Calculated properties

1. SiC7 [P-43m, cubic], biaxially strained by +1.6% in the (001) plane: GFN1-xTB (tight binding) (remark: without LO-TO splitting) highest zone-center phonon frequency 1199 cm-1
2. In4Te2SeS [Fmm2, orthorhombic]: PET-OMAD-S (machine-learned potential) (remark: without LO-TO splitting) highest zone-center phonon frequency 291 cm-1
3. AlGaIn4N6 [P3m1, trigonal]: GFN1-xTB (tight binding) (remark: without LO-TO splitting) highest zone-center phonon frequency 512 cm-1
4. NaAsSeTe [R3m], on the lattice of NaSbSeTe: PBEsol (remark: without LO-TO splitting) highest zone-center phonon frequency 182 cm-1
5. GeBiSbSe4 [I-4m2]: PW91 (remark: without LO-TO splitting) highest zone-center phonon frequency 132 cm-1
6. 1T-vanadium(IV) sulfide [P-3m1, trigonal], at the lattice parameters of TaS2: PBE+D3(BJ) (remark: without LO-TO splitting) highest zone-center phonon frequency 366 cm-1; vs expt.: unstrained VS2 (P-3m1): highest zone-centre phonon = 390 cm⁻¹ (powder, 5 K, far-infrared absorption in a CsI pellet)
7. BiTeCl (bismuth tellurium chloride) [P63mc, hexagonal]: PBEsol+D3(BJ) (remark: without LO-TO splitting) highest zone-center phonon frequency 203 cm-1
8. CdCu2SiO4 [P-3m1, trigonal]: SevenNet-0 (machine-learned potential) (remark: without LO-TO splitting) highest zone-center phonon frequency 709 cm-1
9. 3R-tungsten(IV) sulfide [R3m, rhombohedral], biaxially strained by -2% in the (10-10) plane: SevenNet-l3i5+D3(BJ) (machine-learned potential) (remark: without LO-TO splitting) highest zone-center phonon frequency 446 cm-1; vs expt.: WS2 (P63/mmc): highest zone-centre phonon = 438 cm⁻¹ (at 300 K, by infrared reflectance, on a pressed pellet)
10. ordered Na0.5K0.5Cl [R-3m, rhombohedral]: PBE (remark: without LO-TO splitting) highest zone-center phonon frequency 178 cm-1
11. LuYTa2O8 [P2]: MACE-MPA-0 (machine-learned potential) (remark: without LO-TO splitting) highest zone-center phonon frequency 783 cm-1
12. Co7PtGe7Si [Cm, monoclinic]: MACE-MPA-0 (machine-learned potential) (remark: without LO-TO splitting) highest zone-center phonon frequency 322 cm-1
13. Ge3Si [P3m1], -1% uniaxial strain along [0001]: LDA (remark: without LO-TO splitting) highest zone-center phonon frequency 406 cm-1
14. AlGaAsSb [P3m1, trigonal], under an applied pressure of 1 GPa: CHGNet 0.3.0 (machine-learned potential) (remark: without LO-TO splitting) highest zone-center phonon frequency 235 cm-1
15. ZrSi (zirconium monosilicide) [Fm-3m, cubic]: r²SCAN+rVV10 (remark: without LO-TO splitting) highest zone-center phonon frequency 355 cm-1
16. ordered Sc0.5Al0.5N [P4/mmm, tetragonal], biaxially strained by +1% in the (110) plane: PBE (remark: without LO-TO splitting) highest zone-center phonon frequency 596 cm-1